DFT results

Within GGA-PBEsol, ZrCo4P2 (space group P42/mnm) is found to have an average volume per atom of 12 Å3/atom.

Within r2SCAN+U, V$_7$Cs$_3$O$_{16}$ (space group Cm) is found to have an average volume per atom of 19 Å3/atom.

Ra3FeRuO7 (space group I4mm) was studied in r²SCAN, where its average volume per atom equals 15 Å3/atom.

Within r²SCAN, MgMoB3 (space group Cmcm) (no spin) is found to have an average volume per atom of 10 Å3/atom.

Zn$_{11}$Lu$_3$ (space group Immm) was studied in r²SCAN, where its average volume per atom equals 17 Å3/atom.

PdK$_2$O$_3$ (space group C2/m) was studied in GGA-PBE, where its average volume per atom equals 15 Å3/atom.

Within r²SCAN, In$_3$Na$_2$Cs$_3$Br$_{12}$ (space group P-4m2) is found to have an average volume per atom of 34 Å3/atom.

V2Ni21B6 (space group Fm-3m) was studied in r²SCAN, where its average volume per atom equals 10 Å3/atom.

Within r2SCAN+D4, As$_3$PTeS$_4$ (space group P-1) is found to have an average volume per atom of 27 Å3/atom.

Within r²SCAN, Ni3Bi2S2 (space group C2/c) is found to have an average volume per atom of 18 Å3/atom. Experimentally, Ni3Bi2S2 (C2/m) has a volume of 18.28 Å³/atom (diffraction).

Within r²SCAN, AlKS$_2$ (space group P-43m) is found to have an average volume per atom of 32 Å3/atom.

the chromium ruthenium oxide CrRuO4 (space group P2/c) was studied in PBE+U, where its average volume per atom equals 10 Å3/atom.

Within r²SCAN, LaBaKI$_6$ (space group P-31c) is found to have an average volume per atom of 52 Å3/atom.

Within r²SCAN, half-Heusler BiNiY is found to have an average volume per atom of 22 Å3/atom.

La$_2$O$_2$Se (space group Pnma) was studied in GGA-PBE, where its average volume per atom equals 20 Å3/atom. In the lab, La2O2Se (P-3m1) shows a volume of 20.44 Å³/atom (diffraction).

Within r²SCAN, AlZn$_3$Ta$_2$ (space group R-3m) is found to have an average volume per atom of 15 Å3/atom.

Within GGA-PBE, Ba$_2$CsCl$_5$ (space group I4/mcm) is found to have an average volume per atom of 36 Å3/atom.

Within GGA-PBE, D019 Co$_3$Mo (space group P6$_3$/mmc) is found to have an average volume per atom of 12 Å3/atom. Measurements on it find a volume of 11.69 Å³/atom (diffraction).

Within r2SCAN+rVV10, K$_2$Se (space group Pnma) is found to have an average volume per atom of 33 Å3/atom. Measurements on K2Se (Fm-3m) find a volume of 37.69 Å³/atom (diffraction).

NeSrTa$_2$O$_6$ (space group P4/mmm) was studied in HSE, where its average volume per atom equals 12 Å3/atom.

Na5LiAs2 (space group P-6m2) was studied in GGA-PBE, where its average volume per atom equals 24 Å3/atom.

MnHg$_2$I$_6$ (space group P4$_2$/nmc) was studied in r2SCAN+U+rVV10, where its average volume per atom equals 40 Å3/atom.

WOF$_3$ (space group C2) was studied in r2SCAN+U+rVV10, where its average volume per atom equals 13 Å3/atom.

Within r2SCAN+rVV10, In$_2$ZnNa$_2$S$_5$ (space group P-1) is found to have an average volume per atom of 20 Å3/atom.

NaAlCrF6 (space group Pc) was studied in PBE+U, where its average volume per atom equals 12 Å3/atom.

W$_3$TaC (space group P4/nmm) was studied in r²SCAN, where its average volume per atom equals 14 Å3/atom.

Within r2SCAN+rVV10, BiTeClO2(TeO3) (space group Cm) is found to have an average volume per atom of 18 Å3/atom.

Within HSE, wurtzite AlP (space group P6$_3$mc) is found to have an average volume per atom of 21 Å3/atom.

CdMn3S4 (space group I-42m) was studied in r²SCAN, where its average volume per atom equals 22 Å3/atom.

Within r2SCAN+U, Ni$_8$Sr$_8$O$_{23}$ (space group P6$_3$/mmc) is found to have an average volume per atom of 12 Å3/atom.

TlMgF3 (space group Pm-3m) was studied in r²SCAN, where its average volume per atom equals 14 Å3/atom.

Within HSEsol, CdNa$_3$CsTe$_3$ (space group Pmm2) is found to have an average volume per atom of 35 Å3/atom.